Computed values

Formula, Space group, Case, Functional, Remark, ω_max(Γ) [cm^-1], observed
MnRb2I6, Fm-3m, -, PBEsol, without LO-TO splitting, 209, -
SnAsO4, I-4m2, -, MACE-MPA-0 (machine-learned potential), without LO-TO splitting, 646, -
InCuTe2, Pmn21, -, PBEsol, without LO-TO splitting, 185, -
ordered Ga0.5Al0.5As, P-4m2, -, PBEsol, without LO-TO splitting, 383, -
Mo2Al2WC5, R3m, -, PET-OMAD-S (machine-learned potential), without LO-TO splitting, 722, -
ZnSiBiSb, I212121, -, PBEsol, without LO-TO splitting, 319, -
Al2CoCu, P4/mmm, -, PBEsol, without LO-TO splitting, 363, -
HfAl2SrO6, P-6m2, -, PET-OMat-S (machine-learned potential), without LO-TO splitting, 757, -
NbNi, Pm-3m, -, LDA, without LO-TO splitting, 130, -
HgKCl3, Pm-3m, -, HSE12s, without LO-TO splitting, 226, -
SnPbAs2, R3m, -, rVV10, without LO-TO splitting, 145, -
In12Mn, Im-3, -, SevenNet-l3i5 (machine-learned potential), without LO-TO splitting, 89, -
ZnCN2, R-3m, -, PET-OMAD-S (machine-learned potential), without LO-TO splitting, 2056, -
WO3, P6/mmm, -, HISS, without LO-TO splitting, 950, -
Ni8Cr, I4/mmm, -, MEAM (force field), without LO-TO splitting, 287, -
Y2TiAg6, P6/mmm, -, PBEsol, without LO-TO splitting, 199, -
Ag3Au4Mn2, C2/m, -, PET-OMat-S (machine-learned potential), without LO-TO splitting, 163, -
MnWCaP2, I-4m2, -, PET-OMat-S (machine-learned potential), doubtful: it relaxed to a cell whose proportions differ from the given one's by over 8%; without LO-TO splitting, 357, -
HgAg2GeS4, I-42m, -, PBEsol, without LO-TO splitting, 369, -
Cu2MnGeS4, I-42m, -, PET-OMat-S (machine-learned potential), without LO-TO splitting, 345, Cu2MnGeS4 (Pmn21): highest zone-centre phonon = 408 cm⁻¹ (Raman)
YSn2, I41/amd, -, GAM, doubtful: it relaxed to a cell whose proportions differ from the given one's by over 8%; without LO-TO splitting, 161, -
C28H22O2S4, P21/c, -, rVV10, without LO-TO splitting, 3158, -
V2U, Fd-3m, "+4.5% uniaxial strain along [001], other dimensions held", r²SCAN, without LO-TO splitting, 297, -
SnZn2PbSe4, Pmmm, -, PET-OMat-S (machine-learned potential), without LO-TO splitting, 164, -
Fe3As, Pm-3m, -, PBEsol, without LO-TO splitting, 257, -
RhYH6, R-3m, -, PET-OMat-S (machine-learned potential), without LO-TO splitting, 2015, -
In4Au2LuY, Amm2, -, MACE-MPA-0 (machine-learned potential), without LO-TO splitting, 149, -
IrFePt6, P-3m1, -, MACE-MPA-0 (machine-learned potential), without LO-TO splitting, 187, -
NpO2F2, R-3m, +3% uniaxial strain along [11-20], MACE-MPA-0+D3(BJ) (machine-learned potential), without LO-TO splitting, 936, -
CuGe2As3, Cc, -, MACE-MPA-0 (machine-learned potential), without LO-TO splitting, 241, -
CdHgSTe, R3m, +1% biaxial strain in the (0001) plane, Stillinger-Weber (force field), without LO-TO splitting, 323, -
C18H14O2Se2, P-1, -, rVV10, without LO-TO splitting, 3104, -